Calculated properties

- FeAl (Pm-3m): HSEsol spin moment of Fe 2.73 μB; vs observed: ordered moment = 0 μB (for Fe)
- K2AgIn3Se6 (C2/c, No. 15): BLYP volume 34 Å³/atom; vs observed: volume = 29.69 Å³/atom (293 K, diffraction)
- orthorhombic strontium hydride: PBEsol volume 14 Å³/atom; vs observed: volume = 14.93 Å³/atom (293 K, diffraction)
- Zn4Si2O7(OH)2·H2O (Imm2): vdW-DF-cx formation energy -1.8 eV/atom; vs observed: formation enthalpy = -3865 kJ/mol for Zn4Si2H4O10 (298.15 K, melt solution calorimetry)
- CeOs4P12 (Im-3): HSE06+D3 elastic constant C33 405 GPa, elastic constant C44 136 GPa, elastic constant C66 136 GPa
- Bi2MoO6 (P21/c): r2SCAN electronic permittivity 5.08
- CrAs (chromium arsenide) (Pnma, No. 62): rVV10 volume 16 Å³/atom; vs observed: volume = 15.57 Å³/atom (diffraction)
- BaPd(IO3)4 (P1), on the r2SCAN structure: PBE0 theoretical band gap 4.6 eV; vs observed: band gap = 1.97 eV (UV-vis diffuse reflectance)
- beta-magnesium silicide: r²SCAN, at 300 K with vibrations volume 22 Å³/atom; vs observed: volume = 21.22 Å³/atom (diffraction)
- ZnB12O14(OH)10 (P21/c, No. 14), at the r2SCAN+rVV10 geometry: G₀W₀@HSE06 theoretical band gap 9.9 eV
- filled skutterudite CeFe4P12 (Im-3, No. 204): RPBE lattice constant a 7.833 Å; vs observed: a = 7.786 Å (filled skutterudite, cubic, single crystal, 150 K, synchrotron X-ray azimuthal scan of 002 reflection at 7161.2 eV)
- brownmillerite Sr2Co2O5 (Ima2, No. 46): rVV10 lattice constant a 16.363 Å, lattice constant b 5.462 Å, lattice constant c 5.383 Å; vs observed: a = 5.47, b = 5.574, c = 15.745 Å (brownmillerite, on the paper's own axes)